Within PBEsol, ordered In0.5Al0.5P [#115] (+2.4% (100) biaxial strain, out-of-plane dimension fixed) is found to have a calculated band gap of 1.3 eV. Experiment gives In0.5Al0.5P (zincblende random alloy, F-43m) a smallest direct gap of 2.6 eV (film, low-temperature optical absorption).
Within PBE0@PBE, ordered K0.5Li0.5Br [#123] is found to have a calculated band gap of 5.9 eV.
Mg2GeO4 [Fd-3m] was studied in HSE06@PBE, where its calculated band gap equals 5.1 eV. As measured, Mg2GeO4 (spinel, Fd-3m) has an optical gap of 5.1 eV (film, spectroscopic ellipsometry).
Within GW (G0W0@PBE), wurtzite AlN (biaxially strained by +2% in the (0001) plane) is found to have a calculated band gap of 5.4 eV. In the lab, unstrained AlN (P63mc) shows a band gap of 6.1 eV.